formula & symmetry & case & method & remark & result & experimental value \\
\hline
Cu$_2$HfP$_2$ & P$\bar{3}$m1, trigonal & external pressure of 4 GPa & PET-MAD-S 1.6 (machine-learned potential) & - & lowest zone-centre optic mode frequency (negative when imaginary) 111.6 cm⁻¹ & - \\
Au$_4$AgSn$_3$ & Pmm2, orthorhombic & ε_[001] = -2%, uniaxial & optB88-vdW & doubtful: it relaxed to a cell whose proportions differ from the given one's by over 8% & mean density of states in a window of roughly ±0.2 eV centred on E$_F$ 0.369 states/eV per atom; E(ε) − E(0) 0.102 meV atom⁻¹; uniaxial stress (tension positive) -0.231 GPa & - \\
AuCu$_6$Si & P$\bar{6}$m2, hexagonal & - & r2SCAN & - & cell length a 5.205 Å; length of lattice vector c 4.231 Å; ρ$_{calc}$ 10.14 g/cm³; average distance from each atom to its closest neighbor 2.549 Å & - \\
BiOI & C2/m, monoclinic & - & RS-DDH & - & calculated minimum direct band gap 2.311 eV & BiOI (P4/nmm): smallest direct gap 1.94 eV (298 K, optical absorption) \\
SiGe & P4322 & -1.2% uniaxial strain along [001] & r2SCAN & - & cell length a 5.565 Å; length of lattice vector c 5.480 Å; ρ$_{calc}$ 3.941 g/cm³; average distance from each atom to its closest neighbor 2.380 Å; shortest Ge–X distance (X in the first shell) 2.397 Å; maximum distance from Ge to its first-shell neighbors 2.434 Å & - \\
ScPdAgZn & F-43m & - & mBEEF & - & mean density of states in a window of roughly ±0.2 eV centred on E$_F$ 0.486 states/eV per atom; average band velocity magnitude at E$_F$ 6.703 10⁵ m/s & - \\
Ba$_2$InO$_4$ & I4/mmm, tetragonal & - & SevenNet-0 (machine-learned potential) & - & E$_f$ -2.08 eV atom⁻¹ & - \\
alpha-HgS & - & +0.8% (11$\bar{2}$0) biaxial strain & HSE06+D3(BJ) & - & mean atomic volume 23.2 Å3/atom & unstrained HgS (P3221): volume 23.55 Å³/atom (diffraction) \\